rSCAN run on PbSnO3 (P4/mbm) finished: theoretical Eg = 2.3 eV [measured: PbSnO3 (Fd-3m): band gap = 2.8 eV (powder, UV-vis diffuse reflectance)]
LDA run on Sn2CuTe3 (Immm, orthorhombic) finished: theoretical Eg = 0.0 eV
GW (G0W0@HSE06) run on Ag2Al2S3Te (C2), +0.8% uniaxial strain along [001] finished: theoretical Eg = 3.0 eV
WC run on Al6Cu3Ag (P3m1, trigonal) finished: theoretical Eg = 0.0 eV
optB88-vdW run on AlZnNb4C2 (P-6m2, hexagonal) finished: theoretical Eg = 0.0 eV
HSE06+D3(BJ) run on B3N2As (Fmm2, orthorhombic), on the lattice of B3N2P finished: theoretical Eg = 0.0 eV
AK13 run on chalcopyrite SnCdP2, +3.6% shear strain between [110] and [001] finished: theoretical Eg = 1.3 eV [measured: unstrained SnCdP2 (I-42d): band gap = 1.17 eV]
HSE06+D3(BJ) run on C18H16N2O4 (P-1, triclinic), at 3 GPa finished: theoretical Eg = 3.2 eV
LDA run on Co3BSn (Pm-3m), +1.5% shear strain between [001] and [110] finished: theoretical Eg = 0.0 eV
r2SCAN+D3(BJ) run on WMo2S3Se3 (Cm) finished: theoretical Eg = 1.0 eV
HSE12 run on Y2S3 (Fddd) finished: theoretical Eg = 3.0 eV [measured: Y2S3 (monoclinic, P21/m): band gap = 2.58 eV]
LDA run on MgGa6Al (P4/mmm), at 5 GPa finished: theoretical Eg = 0.0 eV
LDA run on Eu2STe (P4/mmm, tetragonal) finished: theoretical Eg = 0.0 eV
HSE06+D3(BJ) run on Se (C2221), +1% uniaxial strain along [100] finished: theoretical Eg = 1.6 eV [measured: unstrained Se (P3121): band gap = 1.74 eV]
WC run on VTiCdO4 (Cm, monoclinic), on the lattice of MnTiVO4 finished: theoretical Eg = 0.0 eV
mTASK run on Si3GeC6 (Cm) finished: theoretical Eg = 0.9 eV
r²SCAN run on Ti2WZr2C5 (R-3m, rhombohedral), at 12 GPa finished: theoretical Eg = 0.0 eV
ωB97X run on SnSr2Ba2S5 (P1, triclinic), P1 order with 50% unlike pairs finished: theoretical Eg = 6.8 eV
HSEsol run on Ta4Co7Ag (R-3m) finished: theoretical Eg = 0.0 eV
PBE0@PBE run on anti-CdCl2-type Cs2O, +3% biaxial strain in the (0001) plane finished: theoretical Eg = 2.9 eV [measured: unstrained Cs2O (R-3m): band gap = 2.0 eV]
rev-vdW-DF2 run on GeAt2 (P63mc), on the lattice of SnAt2 finished: theoretical Eg = 1.3 eV
HSE12s run on Al6Mn5 (Immm, orthorhombic) (remark: doubtful: it relaxed to a cell whose proportions differ from the given one's by over 8%) finished: theoretical Eg = 0.0 eV
HSE06 run on Cu4ZrLi (F-43m, cubic) finished: theoretical Eg = 0.0 eV
optB86b-vdW run on C28H15N5 (P-1, triclinic), at 2 GPa finished: theoretical Eg = 0.0 eV